MEAM (force field) predicts that CoCu₂ (I4/mmm) has a c44 of 79.16 GPa, a Poisson's ratio (Voigt–Reuss–Hill average) of 0.328, a longitudinal wave velocity of the polycrystalline aggregate of 5.238 km/s, a polycrystalline shear wave velocity of 2.651 km/s and a θD from the mean sound velocity of 389.9 K.
vdW-DF2 gives copper chromium disulfide (R3m) a magnetization M of 0.75 μ_B/atom.
revTPSS predicts that a (112̄0)-oriented surface of CdSnMoO₆ (P312) (5.3 Å film) has an electron affinity of 4.88 eV.
GGA-PBEsol gives the point defect Li(Cd)× in Li₃Cd (Fm3̄m) (32-atom cell, Li-rich) an energy of formation of 0.02 eV.
HSE06@PBE predicts that a (010)-oriented surface of GeSi₂N₄ (P2₁/m) (7.5 Å film) has an electron affinity of 4.53 eV.
rSCAN gives wurtz-stannite Cu₂MnSiS₄ a highest spin moment of any atom of 4.234 Bohr magnetons. Experiment gives it an ordered moment of 4.1 μB (for Mn, give or take 0.1, at 2 K, by neutron diffraction, on a powder).
AM05 gives Hf3Zr2N5 (Immm) (remark: doubtful: it includes the strain energy of another functional's geometry) a formation enthalpy of -1.84 eV per atom.
PBE+D3(BJ) predicts that a neutral In-on-Ga antisite (site 2 of 5) in In3Ga5Te3Se5 (P3m1) (48-atom cell) has a calculated occupied-unoccupied gap of 0.041 eV.
DFT-LDA predicts that InBP2 (R3m) has a near-Fermi-level density of states (DOS, window half-width ≈ 0.2 eV) of 0.108 states/eV per atom.
PBE+D3 predicts that a two-dimensional (2D) nanosheet of arsenic(III) selenide (C2/m) (1 layer) has a hole effective mass mh* harmonically averaged over directions of 0.443 mₑ.
PET-MAD-S 1.6 (machine-learned potential) predicts that the (11-20) surface of Si2CGe (R3m) (5.1 Å film) has an E_surf of 0.94 J/m².
GGA-PBE gives ZrTi2VC2N2 (P2/m) a cell volume per atom of 10.3 Å3/atom.